Simulation summary

Formula; Space group; Case; Theory; Remark; Result; experiment
stannite Cu2CdGeSe4; I-42m; -3.6% biaxial strain in the (001) plane; PBEsol+U; -; "energy relative to the unstrained cell 13.88 meV/atom; mean in-plane stress, positive in tension -2.780 GPa"; -
Si₂CSn; Pmm2; pressurized to 6 GPa; optB86b-vdW; -; theoretical band gap 0.0 eV; -
HfS₂; Pca2₁; -; r2SCAN+rVV10+SOC; -; theoretical smallest direct gap 1.734 eV; -
BN; Fmm2; -1.5% biaxial strain in the (010) plane; rev-vdW-DF2; -; volume 9 Å³ per atom; unstrained BN (F-43m): volume 5.91 Å³/atom (diffraction)
SiGe; P63/mmc; -; WC; doubtful: it includes the strain energy of another functional's geometry; energy relative to the P3m1 structure 267.5 meV/atom; -
BaScInSi₂; Cmmm; -; GGA-PBE; -; density of states within about 0.2 eV of the Fermi level 0.506 states/eV per atom; -
InGaSe₂; P4/mmm; (001) in-plane biaxial strain of +1.5%; SCAN; doubtful; energy relative to the unstrained cell 3.940 meV/atom; -
Ge2BiIn3Te8; Pm; -; PET-OMAD-S (machine-learned potential); doubtful: it relaxed to a cell whose proportions differ from the given one's by over 8%; formation energy -0.1 eV per atom; -
BaSrRu₂O₆; Amm2; -; MACE-MPA-0 (machine-learned potential); -; volume 13 Å³ per atom; -
PtNiSi; P6₃/mmc; -; GGA-PBE; -; density of states within about 0.2 eV of the Fermi level 0.561 states/eV per atom; -
InSn₂NbO₆; P4/mmm; -; HSE06@PBE; -; theoretical band gap 2.7 eV; -
VCoSi4; R-3m; -; SevenNet-l3i5 (machine-learned potential); -; lowest optical phonon at the zone centre (negative if imaginary) 190.7 cm⁻¹; -
RbAlO₂; Fd3̄m; (001) in-plane biaxial strain of +2.4%; PW91; -; theoretical band gap 3.4 eV; -
SrFeCO₂; P4/mmm; (100)-layered antiferromagnetic order; MS2; -; theoretical band gap 0.0 eV; -
rock salt ScN; Fm3̄m; [110] axis strained uniaxially by +2.4%; PET-MAD-S 1.6 (machine-learned potential); -; "energy relative to the unstrained cell 7.466 meV/atom; uniaxial stress, positive in tension 8.815 GPa"; -
RbAsF₆; R3̄; -; LDA; -; electron effective mass 0.82 electron masses; -
TiCo₆Ge₆; P6/mmm; -; GGA-PBEsol; -; volume 13 Å³ per atom; -
hcp Al; P6₃/mmc; -; GGA-PBEsol; -; "elastic constant C13 56.88 GPa; elastic constant C33 121.4 GPa; elastic constant C44 13.99 GPa; Poisson's ratio (Hill average) 0.370; longitudinal speed of sound in a polycrystal 6.306 km/s; transverse speed of sound in a polycrystal 2.862 km/s"; "Al (Fm-3m): Poisson's ratio 0.34 (bulk), transverse speed of sound 3.1 km/s (torsion wave in bar); Al (phase not stated): longitudinal speed of sound 6.42 km/s (298 K, orientation average)"
WMoN₂; P3m1; (0001) in-plane biaxial strain of -0.8%; GGA-PBE; -; volume 10 Å³ per atom; -
Ni₂B; I4/mcm; (100) in-plane biaxial strain of +2%; GGA-PBE; -; "lattice constant c 4.351 Å; density 7.887 g/cm³; mean distance to the nearest neighbour 2.130 Å; shortest distance from Ni to its first shell of neighbours 2.130 Å; longest distance from Ni to its first shell of neighbours 2.788 Å"; "unstrained Ni2B (CuAl2 type, I4/mcm): a = 4.989, c = 4.246 Å (X-ray powder diffraction); unstrained Ni2B (tetragonal, I4/mcm): density 8.05 g/cm³ (theoretical density from lattice)"
monoclinic ZrO₂; -; under uniaxial strain of +2.4% in the [100] direction, other dimensions fixed; rigid-ion Morse (force field); -; "energy relative to the unstrained cell 7.935 meV/atom; uniaxial stress, positive in tension 9.017 GPa"; -
Mn₂STe; P3m1; -; PET-OMat-S (machine-learned potential); not the ground state; bulk modulus 33 GPa; -
MnGaSe2I; P2/m; on the lattice of MnGaSe2Br; GGA-PBE; -; magnetic moment 0.9 μB per atom; -
Pb₄SeS₃; Pm3̄m; (001) in-plane biaxial strain of -1.2%; PET-OMat-S (machine-learned potential); -; volume 27 Å³ per atom; -
Sc₂TaNbSe₆; R3; -; GGA-PBEsol; -; density of states within about 0.2 eV of the Fermi level 0.508 states/eV per atom; -
PbFCl-type SrFCl; -; -; PET-OMat-S (machine-learned potential); -; volume 20 Å³ per atom; volume 19.74 Å³/atom (diffraction)
BeCdSi₂P₄; I4̄; -; GGA-PBE; -; bulk modulus 83 GPa; -
BaSr₂Ti₂SnO₉; P3m1; (112̄0) in-plane biaxial strain of +2%; rSCAN; -; hole mass (harmonic mean over directions) 1.264 m_e; -
SnGeO₃; Amm2; -; MACE-MPA-0 (machine-learned potential); -; formation energy -1.4 eV per atom; -
Zn₃InGaO₆; R3m; [11̄00] axis strained uniaxially by +1.2%; GGA-PBEsol; -; "hole mass (harmonic mean over directions) 0.907 m_e; energy relative to the unstrained cell 0.759 meV/atom; uniaxial stress, positive in tension 1.720 GPa"; -
scheelite-type CaWO₄; -; (001) in-plane biaxial strain of -1%; GGA-PBE; -; volume 13 Å³ per atom; unstrained CaWO4 (I41/a): volume 13.04 Å³/atom (298 K, diffraction)
fluorite-type LuH₂; -; -; r²SCAN; -; "density of states within about 0.2 eV of the Fermi level 0.181 states/eV per atom; mean Fermi velocity 7.693 10⁵ m/s"; -